[r2SCAN] rhombohedral Ga5PAsSb3 (R3m, rhombohedral), -0.8% biaxial strain in the (10-10) plane: volume = 26 A^3/atom
[HSE06] orthorhombic CdPb4Te5 (Immm, orthorhombic): volume = 33 A^3/atom
[PBEsol] In3SbSe2 (Immm), at 0.5 GPa: volume = 25 A^3/atom
[MACE-MPA-0 (machine-learned potential)] tetragonal In5CoLa (P4/mmm, tetragonal): volume = 24 A^3/atom
[r2SCAN] Ga3Al2BAs6 (P3m1), +0.8% biaxial strain in the (0001) plane: volume = 22 A^3/atom
[PBEsol] tetragonal Ga2Y3Mg (P4/mmm, tetragonal): volume = 23 A^3/atom
[HSE12] tetragonal Ga2Au2Ba (I4/mmm, tetragonal), +2.25% uniaxial strain along [001]: volume = 24 A^3/atom
[r2SCAN] rhombohedral Ga4InN2As3 (R3m, rhombohedral): volume = 19 A^3/atom
[MACE-MPA-0 (machine-learned potential)] tetragonal Ni2VSi2 (I4/mmm, tetragonal): volume = 12 A^3/atom
[r2SCAN] ZrSi2 (Cmcm): volume = 17 A^3/atom [experiment: volume 16.71 Å³/atom (diffraction)]
[PBEsol] tetragonal Al3P2As (P-4m2, tetragonal), at 3 GPa: volume = 21 A^3/atom
[HSE06+D3] trigonal Ca2SCl2 (P-3m1, trigonal): volume = 26 A^3/atom
[PBEsol] SrBiS2Cl (C2/m): volume = 28 A^3/atom
[PBEsol] hexagonal Ga3AuSc3Si2 (P-62m, hexagonal): volume = 17 A^3/atom
[PBEsol] cubic SnTi3 (Pm-3m, cubic), -0.8% biaxial strain in the (001) plane: volume = 17 A^3/atom
[r2SCAN] monoclinic ZrYBa2O6 (C2/m, monoclinic), +2.4% biaxial strain in the (001) plane: volume = 16 A^3/atom
[PBEsol] orthorhombic NiIrLa (Imma, orthorhombic): volume = 17 A^3/atom
[r²SCAN+SOC] tetragonal In6Zr3HfMg2 (I4mm, tetragonal), at 3 GPa: volume = 21 A^3/atom
[r2SCAN] monoclinic Na2K2CsH5 (C2/m, monoclinic): volume = 22 A^3/atom
[PBEsol] orthorhombic GaZnAg2 (Fmmm, orthorhombic): volume = 16 A^3/atom
[r2SCAN] rhombohedral TaZr3C2N2 (R-3m, rhombohedral): volume = 12 A^3/atom
[PET-OMAD-S (machine-learned potential)] orthorhombic ordered Sn0.1Si0.9 (Imm2, orthorhombic): volume = 21 A^3/atom
[PET-OMAD-S (machine-learned potential)] orthorhombic Ga3In3As2P4 (Pmm2, orthorhombic): volume = 24 A^3/atom
[r2SCAN] monoclinic Ga3GeCN3 (Pm, monoclinic), at 4.5 GPa: volume = 11 A^3/atom
[PBEsol] rhombohedral LaKTe2 (R-3m, rhombohedral): volume = 38 A^3/atom [experiment: volume 38.36 Å³/atom (diffraction)]
[r2SCAN] chalcopyrite GaCuS2 (I-42d, tetragonal): volume = 19 A^3/atom [experiment: volume 18.75 Å³/atom (diffraction)]
[SCAN] tetragonal YBaNO (P4/mmm, tetragonal): volume = 18 A^3/atom
[HSE06] Hf2GaC (R3m): volume = 16 A^3/atom
[r2SCAN] rhombohedral CdMg3TeS3 (R3m, rhombohedral): volume = 26 A^3/atom
[LDA] Mg4NiCu (I422): volume = 16 A^3/atom
[LDA] B1 InP, -0.5% biaxial strain in the (110) plane: volume = 20 A^3/atom [experiment: unstrained InP (F-43m): volume 25.41 Å³/atom (diffraction)]
[r2SCAN] orthorhombic CdCaBaTe3 (Cmcm, orthorhombic): volume = 35 A^3/atom